Compound; Symmetry; Case; Functional; Volume [Å³ per atom]; observed
zinc germanium dinitride; R3m; -; PBEsol; 12; ZnGeN2 (Pna21): volume = 11.40 Å³/atom (diffraction)
LuFe2O4; C2/m; (001) biaxial strain, ε = +1%; PBE; 12; unstrained LuFe2O4 (R-3m): volume = 12.34 Å³/atom (diffraction)
Al; Fm-3m; -; r2SCAN; 16; volume = 16.41 Å³/atom (diffraction)
ordered Ga0.5Al0.5Sb; P3m1; (11-20) biaxial strain, ε = +2%; vdW-DF; 33; -